crystal  symmetry  functional  mean atomic volume [Å³/atom]  experiment
Pr2ZnGeO6  #148  DFT-r2SCAN  11.7  -
Ti4As5  #164  DFT-r2SCAN  18.5  -
Ca5Pd2Sn  #140  DFT-r2SCAN  28.0  -
Na3ScBr6  P-31c  DFT-HSE06  30.8  volume 29.78 Å³/atom (diffraction)
NaYO2 (sodium yttrium oxide)  #15  DFT-r2SCAN  13.6  volume 13.62 Å³/atom (diffraction)
LaIrP  #109  DFT-PBE  20.8  -
hexagonal Mg2Ni  #180  DFT-r2SCAN  16.7  volume 17.25 Å³/atom (diffraction)
La (lanthanum)  #191  DFT-PBE  37.0  La (Fm-3m): volume 37.03 Å³/atom (diffraction)